Simulation summary

AlCu (P-6m2) by r2SCAN+D4 => DOS within ~0.2 eV of E_F 0.220 states/eV per atom, average v_F 8.499 10⁵ m/s
RuSc, film, in (110) orientation,, thickness ~9 Å, Nb replacing the outermost Sc atoms by GGA-PBEsol => DOS within ~0.2 eV of E_F 0.778 states/eV per atom
ZrTiGe2Si2 (F222) by GGA-PBE => DOS within ~0.2 eV of E_F 0.367 states/eV per atom, polycrystalline shear modulus in the Voigt-Reuss-Hill approximation 92.07 GPa, Hill-averaged Young's modulus 220.8 GPa
rock-salt HfN (Fm-3m), (001) surface, 13.6 Å film by GGA-PBE => DOS within ~0.2 eV of E_F 0.289 states/eV per atom
WC-type MoN(11-20) surface (P-6m2, #187), 10.0 Å thick layer by r2SCAN meta-GGA => DOS within ~0.2 eV of E_F 0.461 states/eV per atom
rhombohedral Ti2CO (R-3m, #166) by GGA-PBEsol => DOS within ~0.2 eV of E_F 0.413 states/eV per atom, polycrystalline shear modulus in the Voigt-Reuss-Hill approximation 147.4 GPa, Hill-averaged Young's modulus 367.9 GPa, elastic stiffness constant C11 444.5 GPa, elastic stiffness constant C12 147.8 GPa, elastic stiffness constant C13 148.7 GPa
C54 TiSi2(100) surface (Fddd, #70), 9.5 Å thick layer by r2SCAN+D3(BJ) => DOS within ~0.2 eV of E_F 0.481 states/eV per atom
orthorhombic MoW(100) surface (Cmmm, #65), 11.0 Å thick layer by vdW-DF-cx => DOS within ~0.2 eV of E_F 0.876 states/eV per atom
TiRuNiGa (P4mm), (110) surface, 4.3 Å film by GGA-PBE => DOS within ~0.2 eV of E_F 0.755 states/eV per atom
L12 Pt3Mn(111) surface (Pm-3m, #221), 6.7 Å thick layer by GGA-PBEsol => DOS within ~0.2 eV of E_F 1.102 states/eV per atom, largest single-site spin moment (m_max) 3.943 μ_B
orthorhombic Ta2CSe(010) surface (Imm2, #44), 8.1 Å thick layer by GGA-PBEsol => DOS within ~0.2 eV of E_F 0.556 states/eV per atom
orthorhombic NiPdGe2(010) surface (Pmc2_1, #26), 6.0 Å thick layer by GGA-PBE => DOS within ~0.2 eV of E_F 0.537 states/eV per atom
monoclinic Ru2NbTa (P2/m, #10) by GGA-PBEsol => DOS within ~0.2 eV of E_F 0.549 states/eV per atom
tetragonal CuRuTi2(110) surface (P4/mmm, #123), 6.5 Å thick layer by r2SCAN meta-GGA => DOS within ~0.2 eV of E_F 0.909 states/eV per atom
CaF2-type CoSi2(111) surface, 9.2 Å thick layer by GGA-PBE => DOS within ~0.2 eV of E_F 0.662 states/eV per atom
FeCo, film, in (110) orientation,, thickness ~10 Å, Ag replacing the outermost Fe atoms by GGA-PBE => DOS within ~0.2 eV of E_F 0.764 states/eV per atom, DOS spin polarization near E_F -58.56 %, largest single-site spin moment (m_max) 2.683 μ_B
Ru2Cu3Al5 (C2/m) by r2SCAN meta-GGA => DOS within ~0.2 eV of E_F 0.364 states/eV per atom
tetragonal NbTiCN(110) surface (P4/mmm, #123), 8.8 Å thick layer by WC => DOS within ~0.2 eV of E_F 0.399 states/eV per atom
6R-CaSi2(11-20) surface (R-3m, #166), 3.8 Å thick layer by r2SCAN meta-GGA => DOS within ~0.2 eV of E_F 0.441 states/eV per atom
monoclinic NbTi2Zr2N5(100) surface (C2/m, #12), 8.9 Å thick layer by GGA-PBEsol => DOS within ~0.2 eV of E_F 0.513 states/eV per atom
orthorhombic PdPtW(100) surface (Imm2, #44), 6.9 Å thick layer by rev-vdW-DF2 => DOS within ~0.2 eV of E_F 0.763 states/eV per atom
half-Heusler NiMnAs(110) surface, 8.0 Å thick layer by r2SCAN meta-GGA => DOS within ~0.2 eV of E_F 0.403 states/eV per atom, DOS spin polarization near E_F 62.41 %, largest single-site spin moment (m_max) 4.094 μ_B
monoclinic MoW2N3 (Cm, #8) by r2SCAN+D3(BJ)-ATM => DOS within ~0.2 eV of E_F 0.506 states/eV per atom
tetragonal Al2CuRh(110) surface (P4/mmm, #123), 6.3 Å thick layer by GGA-PBE => DOS within ~0.2 eV of E_F 0.442 states/eV per atom
NiS (Fm-3m), (001) surface, 18.6 Å film by GGA-PBE => DOS within ~0.2 eV of E_F 0.773 states/eV per atom
SnSeTe (P3m1), sheet, 2 layers by PBE+D3(BJ) => DOS within ~0.2 eV of E_F 0.314 states/eV per atom
Fe3NiSi2 (Amm2), (010) surface, 7.8 Å film by r2SCAN meta-GGA => DOS within ~0.2 eV of E_F 0.525 states/eV per atom, DOS spin polarization near E_F -44.91 %, largest single-site spin moment (m_max) 2.560 μ_B
orthorhombic Al2CuIr(110) surface (Cmme, #67), 8.7 Å thick layer by PBE+rVV10L => DOS within ~0.2 eV of E_F 0.388 states/eV per atom
orthorhombic WP(001) surface, 9.4 Å thick layer by GGA-PBE => DOS within ~0.2 eV of E_F 0.576 states/eV per atom
L10 PtNi (P4/mmm, #123) by rev-vdW-DF2 => DOS within ~0.2 eV of E_F 1.565 states/eV per atom, average v_F 3.179 10⁵ m/s, DOS spin polarization near E_F -38.31 %, largest single-site spin moment (m_max) 0.655 μ_B; vs experimental value: Ni0.5Pt0.5 (alloy, Fm-3m): ordered moment 0.28 μB (for Ni, magnetic diffuse neutron scattering)
IrBa2O4, film, in (001) orientation,, approximately 13 Å thick, indexed in the ordered unit cell, with Pb on the outermost Ba sites by revPBE => DOS within ~0.2 eV of E_F 0.600 states/eV per atom
L10 NiCu (P4/mmm) by WC => DOS within ~0.2 eV of E_F 1.466 states/eV per atom, average v_F 2.484 10⁵ m/s